Calculated properties

Formula & Symmetry & System & experiment & Functional & Remark & Result \\
\hline
La4Ni3O10 & I4/mmm & - & - & DFT (r2SCAN) & - & formation energy from the elements -2.7 eV/atom \\
MgGaAlS4 & I-4 & gap: HSE06, wavelength: 193, period: 100, width: 30, height: 200 & - & r2SCAN with the gap of HSE06, with independent particles & - & n (film, λ = 193 nm) 2.92; thin-film extinction coefficient (k) at λ = 193 nm 1.16 \\
fingerite (Cu$_{11}$V$_6$O$_{26}$) & - & - & volume = 11.49 Å³/atom (diffraction) & r2SCAN+U, at 300 K with vibrations & - & vibrationally corrected r²SCAN+U equilibrium volume at 300 K 11.61 Å^3/atom \\
RuAsTe & No. 14 & - & - & DD-r2SCANH with spin-orbit coupling & - & lowest direct band-to-band transition energy minus band gap in DD-r2SCANH 0.30 eV \\
CsPrMnTe3 & Cmcm & - & - & Boltzmann equation in r2SCAN+rVV10 & without scattering by spins & κ$_L$ anisotropy (max/min) at 300 K from the r²SCAN phonon BTE 3.77; minimum over directions of the lattice thermal conductivity κ$_l$ at 300 K from r2SCAN Boltzmann transport 0.42 W m⁻¹ K⁻¹; direction-averaged lattice thermal conductivity κ$_L$ at 300 K from dispersion-corrected r2SCAN 1 W m⁻¹ K⁻¹ \\
Hf3SiC & Cmcm & - & - & r2SCAN+rVV10 & - & bulk modulus B$_0$ 175 GPa \\
h-MnInO$_3$ & No. 185 & - & - & r2SCAN+U & - & bulk modulus B$_0$ 185 GPa \\
TaVC & No. 156 & - & - & DFT (r2SCAN) & - & mean atomic volume 12 Å^3/atom \\
MgZnSi$_2$Sb$_4$ & No. 82 & - & - & strained cells' levels (r2SCAN, without spin-orbit coupling) & - & deformation potential E$_{def}$ of the valence band 1.8 eV \\
K3Pd2O4 & Cmcm & - & - & Meep, on r2SCAN & - & WGP ER (λ = 365 nm) 2.9 dB; wire-grid transmission for the passed polarisation at 365 nm 87 % \\
Ba3LaO4 & R-3m & spin-orbit: if heavy & - & DFT (r2SCAN) & - & electrical resistivity of a square nanowire 8 nm wide at 300 K (r2SCAN, with any SOC correction) 74.7 μΩ·cm \\
AgRu$_2$V$_3$O$_{12}$ & No. 2 & - & - & r2SCAN+U & - & formation energy from the elements -1.7 eV/atom \\
Ag$_2$In & No. 136 & - & - & DFT (r2SCAN) & - & shear elastic modulus 21 GPa; Young's modulus 57 GPa \\
LiZn$_2$InTe$_4$ & No. 121 & - & - & perturbation theory (r2SCAN) & - & ε$_{inf}$ specified in the AMSET settings 7.3 \\
Ge$_3$As$_2$P & No. 12 & - & - & r2SCAN's bands fitted to HSE06's (with spin-orbit coupling) & - & HSE06+SOC band gap of the bands used 1.59 eV \\
pyrite-type CdS$_2$ & - & - & - & r2SCAN+rVV10 & - & highest AO figure of merit for longitudinal acoustic waves 4.12 10⁻¹⁵ s³/kg; largest Brillouin scattering figure of merit n⁷p²/ρv 174 10⁻⁹ m² s/kg; dn_avg/dP 4.40 10⁻³ per GPa; stress-optical constant C$_{max}$ 13.23 per TPa \\